Calculated properties

formula & space group & case & theory & remark & result & measured \\
\hline
FeI$_{2}$ & - & two-dimensional (2D) nanosheet, -2% uniaxial strain along the shortest lattice vector & PBEsol & - & ⟨d$_{NN}$⟩ 2.752 Å; thickness d from the bottommost to the topmost atom 3.233 Å; smallest first-neighbour distance of iron 2.752 Å; longest Fe–neighbour distance in the first coordination sphere 2.773 Å; in-plane lateral strain 0.435 % & - \\
cubic FeCo$_{3}$ & Pm$\bar{3}$m, No. 221 & - & PBEsol & - & density of states within about 0.2 eV of the Fermi energy 1.075 states/eV per atom; mean Fermi velocity ⟨v$_{F}$⟩ 3.301 10⁵ m/s; near-E$_{F}$ spin polarization -63.03 %; largest local spin magnetic moment μ$_{spin}$ 2.591 μ_B & - \\
rhombohedral NbMoSi$_{2}$ & R$\bar{3}$m, No. 166 & - & r2SCAN & - & formation energy per atom 0.03 eV/atom & - \\
Li7Sn2 & Cmmm & - & PBE & - & θ$_{D}$^el 358.7 K & - \\
rhombohedral Al$_{3}$Sc$_{5}$N$_{8}$ & R$\bar{3}$m, No. 166 & - & SevenNet-l3i5+D3(BJ) (machine-learned potential) & - & formation energy per atom -1.78 eV/atom & - \\
monoclinic AlYN$_{2}$ & C2/m, No. 12 & - & PET-MAD-S 1.6 (machine-learned potential) & - & modulus of rigidity (Hill average) 99.19 GPa; Hill-averaged Young's modulus 238.6 GPa; Voigt-Reuss-Hill Poisson ratio ν$_{VRH}$ 0.203; polycrystalline longitudinal elastic wave velocity v$_{l}$ 7.422 km/s; polycrystalline shear wave velocity 4.532 km/s; θ$_{D}$^el 644.3 K & - \\
B20 AlPt & - & pressurized to 4 GPa & RPBE & - & computed energy band gap 0.00 eV & AlPt (P213) at ambient pressure: band gap = 0 eV (a metal, no gap) \\
tetragonal Bi$_{2}$GaTl & P4/mmm, No. 123 & - & SevenNet-0 (machine-learned potential) & without LO-TO splitting & highest phonon wavenumber at q = 0 (without LO–TO splitting) 57 cm^-1 & - \\